DFT results

Calculations on Cs2CuInCl6 (Fm-3m) with rev-vdW-DF2 yield an electronic density of states at the Fermi level N(EF) of 0.141 states/eV per atom.
Calculations on V2CO (R-3m) (at 1.5 gigapascals) with LDA yield an electronic density of states at the Fermi level N(EF) of 0.495 states/eV per atom and a mean Fermi velocity ⟨vF⟩ of 4.466 10⁵ m/s.
Calculations on ordered In0.5Ga0.5Bi (R3m) with TPSS yield an electronic density of states at the Fermi level N(EF) of 0.106 states/eV per atom.
Calculations on NbSnS2Se2 (P-6m2) (at 6 gigapascals) with PBE+D3(BJ) (remark: doubtful) yield an electronic density of states at the Fermi level N(EF) of 0.439 states/eV per atom.
With PBE, we obtain for Si5Ge2CSn2 (Imm2) (at 3 GPa) an electronic density of states at the Fermi level N(EF) of 0.122 states/eV per atom.
With PBE+D3(BJ), we obtain for ScGaSe2Te (R3m) an electronic density of states at the Fermi level N(EF) of 0.326 states/eV per atom.
With r2SCAN+D3(BJ), we obtain for Tl2SbBi (P4/mmm) (at 6 gigapascals) (remark: doubtful) an electronic density of states at the Fermi level N(EF) of 0.440 states/eV per atom and a mean Fermi velocity ⟨vF⟩ of 7.323 10⁵ m/s.
Calculations on Ti3Zn (Pm-3m) with r²SCAN yield an electronic density of states at the Fermi level N(EF) of 1.068 states/eV per atom and a mean Fermi velocity ⟨vF⟩ of 1.959 10⁵ m/s.
Calculations on Cu3CoNi2P3 (Amm2) (biaxial ε∥ = -0.5%, (010) plane) with PBE+rVV10L yield an electronic density of states at the Fermi level N(EF) of 0.523 states/eV per atom.
Calculations on Cu3Au-type Pt3In (biaxial ε∥ = -0.8%, (111) plane) with PBEsol yield an electronic density of states at the Fermi level N(EF) of 0.795 states/eV per atom, a mean Fermi velocity ⟨vF⟩ of 3.890 10⁵ m/s, a strain energy per atom of 2.523 meV atom⁻¹ and a direction-averaged in-plane stress σip (positive for tension) of -3.115 GPa.
With LDA, we obtain for Pb2TiVSe6 (Pmm2) an electronic density of states at the Fermi level N(EF) of 0.296 states/eV per atom, a spin polarization near the Fermi level of 65.00 % and a highest spin magnetic moment among all atomic sites of 0.883 μB.
With r²SCAN, we obtain for Ta2MoLi (Fm-3m) (constrained to the Ta2MoZn lattice) an electronic density of states at the Fermi level N(EF) of 0.764 states/eV per atom.
With LAK, we obtain for Bi2SbS3 (P-3m1) (remark: doubtful) an electronic density of states at the Fermi level N(EF) of 0.497 states/eV per atom.
Calculations on tellurium (Te) (Pm-3m) (-3.6% biaxial strain parallel to (001), zero out-of-plane strain) with PBEsol (remark: doubtful) yield an electronic density of states at the Fermi level N(EF) of 0.505 states/eV per atom and a strain energy per atom of 42.21 meV atom⁻¹.
With PBE, we obtain for ordered Hf0.5Ti0.5N (P-3m1) an electronic density of states at the Fermi level N(EF) of 0.416 states/eV per atom and a mean Fermi velocity ⟨vF⟩ of 4.079 10⁵ m/s.
With LDA, we obtain for RuRh (P2/m) an electronic density of states at the Fermi level N(EF) of 1.083 states/eV per atom.
Calculations on ZnSiPSb (R3m) (constrained to the ZnSiPBi lattice) with PBE+SOC yield an electronic density of states at the Fermi level N(EF) of 0.549 states/eV per atom and a mean Fermi velocity ⟨vF⟩ of 4.303 10⁵ m/s.
Calculations on Mg2BiVN4 (I-4m2) (constrained to the Mg2BiNbN4 lattice) with SCAN yield an electronic density of states at the Fermi level N(EF) of 0.316 states/eV per atom.
With optB88-vdW, we obtain for 2H-vanadium(IV) telluride (P63/mmc) an electronic density of states at the Fermi level N(EF) of 0.286 states/eV per atom, a spin polarization near the Fermi level of -41.52 % and a highest spin magnetic moment among all atomic sites of 1.101 μB.
With PBEsol, we obtain for Pb2CGe (R3m) an electronic density of states at the Fermi level N(EF) of 0.261 states/eV per atom and a mean Fermi velocity ⟨vF⟩ of 8.077 10⁵ m/s.
With PBE, we obtain for SnGe (P63mc) (at 1.5 GPa) an electronic density of states at the Fermi level N(EF) of 0.017 states/eV per atom.
Calculations on T′-neodymium copper oxide (I4/mmm) with r²SCAN yield an electronic density of states at the Fermi level N(EF) of 1.572 states/eV per atom, a spin polarization near the Fermi level of 94.65 % and a highest spin magnetic moment among all atomic sites of 2.828 μB. Experiment gives Nd2CuO4 (I4/mmm) an ordered moment of 1.3 μB (for Nd, 0.4 K, neutron diffraction).
Calculations on ordered Si0.5Sn0.5 (Cm) with MS2 yield an electronic density of states at the Fermi level N(EF) of 0.410 states/eV per atom.
Calculations on dhcp aluminium with LDA (remark: doubtful) yield an electronic density of states at the Fermi level N(EF) of 0.399 states/eV per atom and a mean Fermi velocity ⟨vF⟩ of 11.79 10⁵ m/s.